r2SCAN+rVV10 run on Y3AlBr3 [Pm-3m] finished: volume = 28.0 Å³/atom
r2SCAN+rVV10 run on rhombohedral BeAlO3H [R3m] finished: bulk modulus = 183 GPa
r2SCAN+rVV10 run on YBiTiO6 [P312] finished: volume = 13.0 Å³/atom
DFT-r2SCAN run on Nb2CN [I41/amd] finished: volume = 11.0 Å³/atom
DFT-HSE06 run on α-platinum dioxide [P-3m1] finished: calculated band gap = 3.02 eV; vs experiment: PtO2 (P-3m1): band gap 1.3 eV (film, optical)
DFT-r2SCAN run on hexagonal zirconium niobium nitride ZrNb2N3 [P63/mmc] finished: density = 7.91 g/cm³, energy above competing phases = 96 meV/atom, cohesive energy = 6.93 eV/atom, states at Fermi level = 0.42 per eV per atom
DFT-r2SCAN run on Ca6Si3O11(OH)2 [P-1] finished: formation energy = -3.05 eV/atom
DFT-r2SCAN run on monoclinic calcium iridium tantalum oxide Ca2IrTaO6 [P21/c], neutral missing oxygen atom (v_O), O-rich finished: formation energy = 4.71 eV
DFT-r2SCAN run on orthorhombic calcium thorium germanide CaThGe2 [Cmcm] finished: calculated band gap = 0.00 eV
r2SCAN, against HSE06's band edges run on monoclinic calcium lanthanum titanium oxide Ca5La2Ti8O24 [Pm], hydrogen interstitial (H_i) finished: formation energy of interstitial H⁺ at the valence-band top, from H2 gas = -2.84 eV
DFT-HSE06 run on monoclinic actinium iron gallium oxide Ac2FeGaO6 [C2/m] finished: volume = 12.4 Å³/atom
DFT-r2SCAN run on monoclinic scandium titanium carbide Sc3Ti3C4 [C2/m] finished: formation energy = -0.77 eV/atom
HSEsol run on triclinic magnesium zinc beryllium telluride MgZnBeTe3 [P1] finished: volume = 27.3 Å³/atom
r2SCAN+rVV10 run on Na3TlLa4Se8 [R-3m] finished: binding energy of a hydrogen-like acceptor = 29.8 meV, orbital radius of a hydrogen-like acceptor = 16.2 Å, binding energy of a hydrogen-like donor = 63.0 meV, orbital radius of a hydrogen-like donor = 7.9 Å, static permittivity that screens a point charge = 14.9
DFT-HSE06 run on RbAgIn2Zr2F16 [P-1] finished: volume = 13.5 Å³/atom
DFT-r2SCAN run on rhombohedral nickel zinc germanide Ni7Zn6Ge2 [R-3m] finished: bulk modulus = 155 GPa
DFT-r2SCAN run on trigonal magnesium cadmium zinc arsenide MgCdZnAs2 [P3m1] finished: shear modulus = 14 GPa, Young's modulus = 37 GPa
DFT-r2SCAN run on orthorhombic thorium osmium phosphide ThOs2P2(201) [Pnma] finished: surface energy = 1.74 J/m2
DFT-PBEsol run on BaCu2Ga [R-3m], (11-26) surface finished: surface energy = 0.88 J/m2
DFT-r2SCAN run on rhombohedral Zr2HfKO2N2 [R3m] finished: volume = 13.0 Å³/atom
the study of adsorption in HSE06+D4 (starting from r2SCAN+rVV10's structures) run on monoclinic potassium platinum vanadium oxide KPtVO4(001) [C2/m], slab: large finished: adsorption energy of H by HSE06+D4 = 0.16 eV
r2SCANh run on NiGe2F6 [Pa-3] finished: net magnetic moment = 0.00 μB/atom
r2SCANh run on rhombohedral radium cadmium sulfide RaCd30S31 [R-3] finished: calculated band gap = 1.51 eV
DD-r2SCANH with spin-orbit coupling run on rhombohedral Mg4SrLi6Si2Te2Se2 [R-3m] finished: calculated band gap = 1.37 eV
r2SCAN+rVV10 run on Cs2CuTaSe4 [Fddd] finished: mean surface energy of the equilibrium shape = 0.27 J/m², share of the equilibrium shape on its main form of face = 43 %, flatness of the equilibrium shape = 1.23, elongation of the equilibrium shape = 2.11, sphericity of the equilibrium shape = 0.82, formation energy of a 5 nm particle = -1.080 eV per atom
r2SCANh run on Bi2NiO6 [P42/mnm] finished: volume = 12.4 Å³/atom
r2SCAN+rVV10 run on normal spinel magnesium aluminate finished: formation energy = -3.31 eV/atom; vs experiment: formation enthalpy -2299.1 kJ/mol (298.15 K, oxide melt solution calorimetry)
DFT-r2SCAN run on LiSn4Se8 [F-43m] finished: density = 5.42 g/cm³, energy above competing phases = 13 meV/atom, cohesive energy = 3.22 eV/atom, states at Fermi level = 0.21 per eV per atom
DFT-r2SCAN run on orthorhombic lead hafnium sulfide PbHfS3(001) [Pnma] finished: surface energy = 0.60 J/m2
DFT-r2SCAN run on Cu4S3 [P21212] finished: density = 5.17 g/cm³, energy above competing phases = -1 meV/atom, cohesive energy = 3.77 eV/atom, states at Fermi level = 0.75 per eV per atom
r2SCAN+rVV10 run on Na7Mg8CdOF23 [Pm] finished: formation energy = -3.46 eV/atom
r2SCAN+U run on tetragonal Mo8PdY7Ba16O48 [I4/mmm] finished: density = 6.25 g/cm³, energy above competing phases = 26 meV/atom